Computed values

Formula & Space group & System & Functional & Ionization potential [eV] & experimental value \\
\hline
HgMgSeTe & R3m, no. 160 & (11$\bar{2}$0) face, 8.9 Å film & GGA-PBEsol & 5.50 & - \\
yttrium niobate (YNbO$_4$) & P2$_1$, no. 4 & (001) face, 15.8 Å film & GGA-PBEsol & 3.57 & - \\
baddeleyite (zirconia) & - & (001) face, 5.3 Å film & GGA-PBEsol & 7.09 & - \\
trirutile magnesium tantalate & - & (001) face, 13.8 Å film & DFT-LDA & 7.75 & - \\
In3Al2P4As & R3m & (11-20) surface, 8.1 Å film & DFT-LDA & 5.55 & - \\
N$_5$Sc$_4$Y & Immm, no. 71 & (010) face, 9.2 Å film & BLYP & 2.86 & - \\
I$_2$KNa & R$\bar{3}$m, no. 166 & (11$\bar{2}$0) face, 4.7 Å film & r²SCAN & 5.91 & - \\
zinc-blende CdTe & F-43m & (110) surface, 4.7 Å film & HSE & 5.90 & ionisation energy = 5.78 eV ((110) face) \\